Calculated properties

Calculations on the (100) surface plane of GaPSe4 (space group I-4) (d_slab = 12.0 Å) with DFT-PBE yield a surface energy γ of 0.3 J/m^2.

With DFT (LDA), we obtain for ScBi2FeO6 (space group R3) (remark: not the ground state) a maximum local spin moment of 4.079 μB.

Calculations on the (11-20) surface plane of TaNbCP (space group P-6m2) (d_slab = 8.1 Å) with DFT (LDA) (remark: doubtful: it includes the strain energy of another functional's geometry) yield a surface energy γ of 0.5 J/m^2.

Calculations on the (11-20) surface plane of Rb2PdC2 (space group P-3m1) (d_slab = 8.0 Å) with DFT-r2SCAN yield an electron affinity of 1.6 eV.

Calculations on rhombohedral Sb (space group R-3m) with MACE-MPA-0 (machine-learned potential) yield an atomic volume of 32 Å³/atom. In experiments on Sb (R-3m), the volume is 30.14 Å³/atom (diffraction).

Calculations on the (100) surface plane of Sr2HfTiO6 (space group I4/m) (d_slab = 11.3 Å) with PBE+U (remark: doubtful: it includes the strain energy of another functional's geometry) yield a surface energy γ of 1.2 J/m^2.

With WC, we obtain for neutral Ge on the Si site (site 3 of 9) in ordered Ge0.1Si0.9 (space group R3m) (Ge-rich limit, 30-atom supercell) (remark: doubtful: it includes the strain energy of another functional's geometry) an energy of formation of 0.1 eV.

With DFT-PBE, we obtain for the (100) surface of PtPdSi2 (space group Pmn21) (7.1 Å film) a work function Φ of 4.7 eV.

Calculations on a neutral W vacancy defect in ordered W0.5Mo0.5Si2 (space group C2/m) (36-atom host supercell) with DFT-PBEsol yield a density of states within about 0.4 eV of the Fermi energy of 0.130 states/eV per atom.

With PET-OMat-S (machine-learned potential), we obtain for the (010) surface plane of orthorhombic MgSiN2 (space group Pna21) (d_slab = 12.9 Å) a surface energy γ of 2.0 J/m^2.

With rev-vdW-DF2, we obtain for neutral W on the Te site (next to 3 Mo) in WMoSe2Te2 (space group P3m1) (24-atom host supercell) an average outward relaxation of the first-neighbor shell around the defect of -0.188 angstrom and a largest host-atom relaxation distance of 0.204 angstrom.

Calculations on the (110) surface plane of B2 CoFe (d_slab = 10.0 Å) with MACE-MPA-0 (machine-learned potential) yield a surface energy γ of 2.4 J/m^2.